We ran r2SCAN on Ba4Zn in I4/m and found that its volume is 51 Å³ per atom.

When Al2Ga2P3As in Fmm2 is calculated with GFN1-xTB (tight binding), the volume is 22 Å³ per atom.

We ran r2SCAN+SOC on IrRhIn2 in Pmmm and found that its volume is 17 Å³ per atom.

When HfSeH2 in R3m is calculated with HSE06, the volume is 12 Å³ per atom.

When LaZnIn2 in P4/mmm is calculated with PBEsol, the volume is 24 Å³ per atom.

When CuGaGe in P4/nmm is calculated with LDA, the volume is 16 Å³ per atom.

We ran HSE06 on BeCu2GeTe4 in I-42m and found that its volume is 26 Å³ per atom.

We ran HSE06+D3(BJ) on La2SeF2Cl2 in R-3m (uniaxially strained by +2.4% along [1-100]) and found that its volume is 22 Å³ per atom.

When Sr3CaSn2O8 in Pm is calculated with HSE06, the volume is 14 Å³ per atom.

We ran r2SCAN on CdHg4Se3Te2 in Imm2 and found that its volume is 32 Å³ per atom.

We ran r2SCAN+D4 on AlBiO3 in C2/m (biaxial ε_∥ = -1%, (001) plane) and found that its volume is 12 Å³ per atom.

We ran HSE06 on Fe2CoSi in I-4m2 (remark: doubtful: this method may have relaxed the cell to another structure than the given one) and found that its volume is 11 Å³ per atom.

When Ti3B2 in P4/mbm is calculated with r2SCAN+SOC, the volume is 12 Å³ per atom.

When ScGaAl2N4 in P-42m (uniaxially strained by -3% along [001]) is calculated with r2SCAN, the volume is 12 Å³ per atom.

When V4NbC4 in I4/m is calculated with PET-OMAD-S (machine-learned potential), the volume is 10 Å³ per atom.

We ran r2SCAN+D3(BJ) on YZr4O9 in P1 (external pressure of 7.5 GPa) and found that its volume is 12 Å³ per atom.

We ran r2SCAN+D3(BJ)-ATM on AuAgCl6 in R-3 (biaxial ε_∥ = -0.5%, (0001) plane) and found that its volume is 23 Å³ per atom.

We ran vdW-DF3-opt1 on PbSiGe2 in C2/m and found that its volume is 26 Å³ per atom.

When YScO4 in Cm (at 6 GPa) is calculated with vdW-DF-C09, the volume is 11 Å³ per atom.

When MgHg5Se4Te2 in P3m1 (biaxial ε_∥ = +2%, (0001) plane) is calculated with r2SCAN, the volume is 32 Å³ per atom.

When Ga2Al2TeS3Se2 in P1 is calculated with r2SCAN, the volume is 25 Å³ per atom.

When AgSnGaF6 in P312 (external pressure of 15 GPa) is calculated with PBEsol, the volume is 12 Å³ per atom.

When SrCaRu2Si2 in P4mm is calculated with PBEsol, the volume is 21 Å³ per atom.

We ran LDA on Zr6PtAg in Pm-3 and found that its volume is 20 Å³ per atom.

We ran r2SCAN on Zr3Si in Pm-3n and found that its volume is 20 Å³ per atom.

When MgBe2SeS2 in Cc (uniaxially strained by +1.2% along [001]) is calculated with PBE0-1/3+SOC, the volume is 18 Å³ per atom.

When Mg2Zn3CdS2Se4 in P1 is calculated with HSE06, the volume is 24 Å³ per atom.

When Cu5Ge in Cmmm is calculated with SevenNet-0 (machine-learned potential), the volume is 13 Å³ per atom.

When Y2ScInN4 in Cmmm is calculated with rVV10, the volume is 14 Å³ per atom.

When ZrRuSi in Pnma is calculated with LDA, the volume is 15 Å³ per atom. Measurements on ZrRuSi (P-62m) find a volume of 15.78 Å³/atom (diffraction).

When AgAl4 in I4/mmm is calculated with PBEsol, the volume is 16 Å³ per atom.

We ran PBEsol on CaCuP in P63/mmc and found that its volume is 18 Å³ per atom.